DFT results

SevenNet-l3i5 (machine-learned potential) run on VAlCu₄O₆ in F222 (remark: without LO-TO splitting) finished: top zone-centre optical mode = 571 cm-1
GGA-PBEsol run on 15R-SiC in R3m, +0.5% biaxial strain in the (0001) plane (remark: without LO-TO splitting) finished: top zone-centre optical mode = 918 cm-1; vs measured: unstrained SiC (15R, R3m): highest zone-centre phonon 965 cm⁻¹ (Raman)
GGA-PBE run on TiFe in Pm-3m (remark: without LO-TO splitting) finished: top zone-centre optical mode = 243 cm-1
GGA-PBE run on cubic perovskite barium metatitanate, -1.6% [110] uniaxial strain (remark: without LO-TO splitting) finished: top zone-centre optical mode = 467 cm-1; vs measured: unstrained BaTiO3 (tetragonal perovskite, P4mm): highest zone-centre phonon 520 cm⁻¹ (powder, 300 K, Raman spectroscopy)
LDA run on galena (lead monosulfide) (remark: without LO-TO splitting) finished: top zone-centre optical mode = 59 cm-1; vs measured: highest zone-centre phonon 65 cm⁻¹ (at 300 K)
GGA-PBE run on Ti₂CO₂ in I4̄m2 (remark: without LO-TO splitting) finished: top zone-centre optical mode = 734 cm-1
GGA-PBEsol run on AgAl in R-3m (remark: without LO-TO splitting) finished: top zone-centre optical mode = 260 cm-1
GGA-PBE run on ordered Mg₀.₅Hg₀.₅S in P4/mmm (remark: without LO-TO splitting) finished: top zone-centre optical mode = 253 cm-1
PET-OMat-S (machine-learned potential) run on cubic perovskite magnesium metastannate (remark: without LO-TO splitting) finished: top zone-centre optical mode = 753 cm-1
PET-OMat-S (machine-learned potential) run on ordered Hf₀.₅Zr₀.₅O₂ in P4̄m2, under 12 GPa pressure (remark: without LO-TO splitting) finished: top zone-centre optical mode = 684 cm-1
GGA-PBEsol run on Al₄NiRu in R3̄m (remark: without LO-TO splitting) finished: top zone-centre optical mode = 320 cm-1
GGA-PBE run on Ga₂CS in R3m (remark: without LO-TO splitting) finished: top zone-centre optical mode = 598 cm-1
PET-OMat-S (machine-learned potential) run on HgCd₃STe₃ in Pmm2 (remark: without LO-TO splitting) finished: top zone-centre optical mode = 244 cm-1
PET-OMAD-S (machine-learned potential) run on ordered Cd₀.₅Zn₀.₅S in P4̄m2, in the unit cell of CdZnSe₂ (remark: without LO-TO splitting) finished: top zone-centre optical mode = 253 cm-1
MACE-MPA-0 (machine-learned potential) run on TaTi₂HfO₈ in Pm (remark: without LO-TO splitting) finished: top zone-centre optical mode = 710 cm-1
optB88-vdW run on titanium monoarsenide in Fm3̄m, (001) plane strained biaxially by -4.5%, remaining dimensions unchanged (remark: without LO-TO splitting) finished: top zone-centre optical mode = 336 cm-1
CHGNet 0.3.0 (machine-learned potential) run on MnAu2 in I4/mmm, at 15 GPa (remark: without LO-TO splitting) finished: top zone-centre optical mode = 183 cm-1
CHGNet 0.3.0 (machine-learned potential) run on InGaTe2 in I4/mcm, +1.2% biaxial strain in the (001) plane (remark: without LO-TO splitting) finished: top zone-centre optical mode = 155 cm-1
GFN1-xTB (tight binding) run on ordered Si₀.₅Ge₀.₅ in P3̄m1, -1.5% [0001] uniaxial strain (remark: without LO-TO splitting) finished: top zone-centre optical mode = 402 cm-1; vs measured: Si0.5Ge0.5 (diamond-type random alloy, Fd-3m): highest zone-centre phonon 490 cm⁻¹ (film, 300 K, Raman scattering)
GGA-PBEsol run on PbIr in R3̄m (remark: without LO-TO splitting) finished: top zone-centre optical mode = 150 cm-1
EAM (force field) run on hcp copper (remark: without LO-TO splitting) finished: top zone-centre optical mode = 260 cm-1
MACE-MPA-0 (machine-learned potential) run on TaSbS₅ in I4mm (remark: without LO-TO splitting) finished: top zone-centre optical mode = 443 cm-1
rev-vdW-DF2 run on ordered HfS₀.₅Se₁.₅ in P3m1 (remark: without LO-TO splitting) finished: top zone-centre optical mode = 301 cm-1
PBE+D3(BJ) run on tin(IV) oxide in P6₃mc, (0001) plane strained biaxially by +4.5%, remaining dimensions unchanged (remark: without LO-TO splitting) finished: top zone-centre optical mode = 474 cm-1; vs measured: unstrained SnO2 (P42/mnm): highest zone-centre phonon 781 cm⁻¹ (Raman)